DFT results

We ran revPBE+D3 on hexagonal ytterbium silver germanide (YbAgGe) (No. 189) and found that its m_spin(Yb) is 0.00 Bohr magnetons. Experimentally, it has an ordered moment of 1.62 μB (for Yb, neutron diffraction). When NaCl-type YbP is calculated with SCAN, the m_spin(Yb) is 0.38 Bohr magnetons. In experiments on YbP (Fm-3m), the ordered moment is 0.79 μB (for Yb).